When Ba2 F6 O1 Ti1 [Cc] (uniaxially strained by -3% along [010]) is calculated with PBEsol, the volume is 15.1 Å³ per atom. Experiment gives unstrained Ba2 F6 O1 Ti1 (Cc) a volume of 15.49 Å³/atom (diffraction). When Ca6MnN5 [P63/mcm] (spins alternating (0001) planes) is calculated with HSE06, the net magnetic moment μ is 0.00 μ_B/atom.